In experiments on unstrained SiO2 (amorphous, fused silica), the band gap is 9.0 eV (298 K). According to DFT-PBE, high cristobalite (SiO2) (uniaxial strain ∥ [111]: +2.4%, transverse dimensions constant) has a calculated band gap of 5.17 eV.
At the vdW-DF-cx level, L12 YAl3 [Pm-3m] shows a density of states within about 0.2 eV of the Fermi level of 0.323 states/eV per atom, a mean Fermi velocity of 7.636 10⁵ m/s, a shear modulus (Hill average) of 64.07 GPa, a Young's modulus (Hill average) of 151.3 GPa, an elastic constant C11 of 160.2 GPa and an elastic constant C12 of 38.49 GPa.
According to DFT-PBE, rhombohedral IrV3O6 [R3m] ((0001) plane strained biaxially by -1.5%) has a lattice constant a of 5.986 Å, a lattice constant c of 20.40 Å, a density of 3.471 g/cm³, a mean distance to the nearest neighbour of 1.753 Å, a shortest distance from O to its first shell of neighbours of 1.698 Å and a longest distance from O to its first shell of neighbours of 1.819 Å.
At the DFT-PBEsol level, tetragonal RuNiGe2 [P4/mmm] shows a density of states within about 0.2 eV of the Fermi level of 0.500 states/eV per atom, a mean Fermi velocity of 4.288 10⁵ m/s, a Drude plasma energy (mean over directions) of 5.309 eV, a Drude plasma energy (in the basal plane) of 5.656 eV, a Drude plasma energy (along c) of 4.536 eV and a resistivity times mean free path, ρλ (mean over directions) of 10.87 10⁻¹⁶ Ω m².
According to DFT-PBEsol, rhombohedral PtAu [R-3m] has a volume of 16.0 Å³ per atom.
At the DFT-HSE06 level, orthorhombic SrPbRu2O6 [Imm2] shows a largest spin moment on one atom of 1.152 μB.
At the DFT-PBE level, rhombohedral Zn5S3SeTe [R3m] ((0001) biaxial strain, ε_∥ = -3.6%, ε_⊥ = 0) shows a mean distance to the nearest neighbour of 2.353 Å, a shortest distance from Zn to its first shell of neighbours of 2.295 Å and a longest distance from Zn to its first shell of neighbours of 2.610 Å.
At the revPBE level, Co3NiGeSi3 [Pm] shows a volume of 12.4 Å³ per atom.
According to DFT-PBEsol, hexagonal Mg2Ni3O8 [P63mc] (remark: without LO-TO splitting) has a top optical phonon of 726 cm⁻¹.
At the WC level, monoclinic Cu2TaCo3 [Cm] shows a net moment of 0.39 μB per atom.
According to DFT-PBEsol, cubic Ge2ZrSnO6 [Fm-3m] has an energy of formation of -1.64 eV per atom.
According to DFT (LDA), TiC [P63mc] has a calculated smallest direct gap of 0.437 eV.
According to DFT-PBE, cubic V4Cu2C [Fd-3m] has a lattice constant a of 11.02 Å.
According to DFT-PBEsol, tetragonal LuYAl2O6 [P4/mmm] (under 4 GPa) has a lattice constant a of 3.636 Å, a lattice constant c of 7.272 Å, a density of 7.147 g/cm³, a mean distance to the nearest neighbour of 1.965 Å, a shortest distance from O to its first shell of neighbours of 1.806 Å and a longest distance from O to its first shell of neighbours of 1.830 Å.
Experimentally, YSn3 (Pm-3m) has a formation enthalpy of -209.2 kJ/mol, or -0.5421 eV/atom (calorimetry). At the optB88-vdW level, cubic YSn3 shows an energy of formation of -0.45 eV per atom.
At the DFT-r2SCAN level, orthorhombic SrMn3Fe4O12 [Immm] shows a net moment of 0.18 μB per atom.
Measurements on Os (P63/mmc) find a volume of 13.99 Å³/atom (diffraction). According to DFT (LDA), hcp Os has a volume of 13.7 Å³ per atom.
According to EAM (force field), monoclinic Co2AgCu [P2/m] ((001) plane strained biaxially by +2.25%) has a volume of 13.4 Å³ per atom.
At the DFT-PBE level, ScInAl2N4 [Pm] shows a lattice constant a of 5.439 Å, a lattice constant b of 3.323 Å, a lattice constant c of 5.706 Å, a density of 4.344 g/cm³, a mean distance to the nearest neighbour of 1.958 Å and a β of the conventional cell of 90.05 °.
According to DFT-PBEsol, orthorhombic BaZrSn2O7 [Imma] (fixed BaZrGe2O7 cell) has a mean distance to the nearest neighbour of 2.027 Å and a mean distance from the Sn site to its 6 nearest neighbours of 1.998 Å.
At the PBE0@PBE level, monoclinic Ge2SiN4 [P21/m] ((001) plane strained biaxially by -0.75%) shows a calculated smallest direct gap of 5.300 eV.
At the PBE0@PBE level, a 2D sheet of InTe (under an in-plane biaxial strain of +2%) shows a calculated band gap of 2.18 eV.
According to DFT (LDA), MoPAs [Cmc21] (+3.6% uniaxial strain along [100], other dimensions held) has a calculated band gap of 0.00 eV.
At the DFT-PBE level, rhombohedral Na2SnMoO6 [R-3] shows a mean electron mass of 0.55 electron masses.
According to DFT-HSE06, perovskite-type RbNbO3 [Amm2] has a calculated band gap of 3.70 eV.
At the DFT (LDA) level, a sheet of GeSb2Se4 (+2% uniaxial strain in its plane, at right angles to a shortest lattice vector, other dimensions held) shows an energy relative to the unstrained cell of 2.314 meV/atom and a uniaxial stress, positive in tension of 1.785 N/m.
In experiments on FeCo (Pm-3m), the ordered moment is 2.9 μB (for Fe). According to DFT-r2SCAN, B2 FeCo [Pm-3m] has a density of states within about 0.2 eV of the Fermi level of 0.246 states/eV per atom, a spin polarisation near the Fermi level of 13.23 % and a largest spin moment on one atom of 3.212 μB.
According to rev-vdW-DF2, Cd3GeO4 [Cm] has a volume of 14.0 Å³ per atom.
At the DFT-PBEsol level, monoclinic CuMn2BiSe4 [Cm] (uniaxially strained by +1% along [010]) shows a longest distance from Cu to its first shell of neighbours of 2.431 Å and a mean transverse strain of -0.348 %.
At the DFT-PBEsol level, monoclinic NbAs2 [C2/m] (uniaxially strained by +1% along [100]) shows an energy relative to the unstrained cell of 1.617 meV/atom and a uniaxial stress, positive in tension of 3.035 GPa.
According to DFT-PBE, tetragonal Cr3Pd3C [I-42d] has a net moment of 0.00 μB per atom.
At the TPSS level, a sheet of InS (+0.75% uniaxial strain in its plane, at right angles to a shortest lattice vector) shows an ionization potential of 6.44 eV.